Computed values

PtMo2S3Se3 (P3m1)
functional: SCAN+rVV10
V/N: 19.8 Å^3/atom

Ba2PdO4 (Cmmm)
functional: PBEsol
V/N: 19.0 Å^3/atom

YPtAg (Cmcm)
functional: optB88-vdW
V/N: 20.6 Å^3/atom

Na2K2SSe (P4mm)
functional: r²SCAN
V/N: 29.0 Å^3/atom

Mg2ZrPt3 (P4/mmm)
functional: r2SCAN+SOC
V/N: 16.4 Å^3/atom

BaN8OSi6 (Imm2, No. 44), at a pressure of 6 GPa
functional: PBEsol
V/N: 11.6 Å^3/atom

CuHfInZr (I4/mmm, No. 139), at a pressure of 15 GPa
functional: HSE06
V/N: 17.4 Å^3/atom

Na2YSbTe4 (P2/m)
functional: MS-B86bl
V/N: 32.5 Å^3/atom

HfN3VZr (P3m1, No. 156)
functional: mBEEF
remark: not the ground state; doubtful
V/N: 10.7 Å^3/atom

GeSn8C (R3m)
functional: r²SCAN
V/N: 30.2 Å^3/atom

GaGeInTe3 (I4mm, No. 107), +2% (100) biaxial strain
functional: PET-OMat-S (machine-learned potential)
V/N: 29.5 Å^3/atom

Ag3Ga2InTe6 (C2, No. 5)
functional: r²SCAN
V/N: 31.8 Å^3/atom

Al2Se4Te (I4/m, No. 87), uniaxial strain ε = -1% along [110]
functional: SOGGA
V/N: 24.1 Å^3/atom

AgHS (Aem2, No. 39), +1.5% (100) biaxial strain
functional: PET-OMat-S+D3(BJ) (machine-learned potential)
V/N: 17.9 Å^3/atom

PtSi2Ti2 (P4/mbm, No. 127)
functional: PET-OMat-S (machine-learned potential)
V/N: 14.9 Å^3/atom

NaICl2 (P63/mmc)
functional: r²SCAN
V/N: 32.1 Å^3/atom

AgPd3 (C2/m, No. 12)
functional: HSEsol
V/N: 15.0 Å^3/atom

AgCu4Pt (F-43m, No. 216)
functional: EAM (force field)
V/N: 12.9 Å^3/atom

Ba2O6SeSr (Fm-3m, No. 225)
functional: r2SCAN+D3(BJ)-ATM
V/N: 14.6 Å^3/atom

CaF2-type Ga2Pt
functional: rVV10
V/N: 18.8 Å^3/atom
lab value: volume = 17.21 Å³/atom (diffraction)

CdNi4Sc (F-43m, No. 216)
functional: PBEsol
V/N: 13.0 Å^3/atom

Al3In3P2Sb4 (P3m1, No. 156)
functional: B1WC
V/N: 28.3 Å^3/atom

In3AlP3Sb (Cm)
functional: HSE06
V/N: 26.3 Å^3/atom

sodium zinc antimonide (NaZnSb) (P63mc, No. 186)
functional: PET-OMat-S (machine-learned potential)
V/N: 23.3 Å^3/atom
lab value: NaZnSb (P4/nmm): volume = 24.61 Å³/atom (diffraction)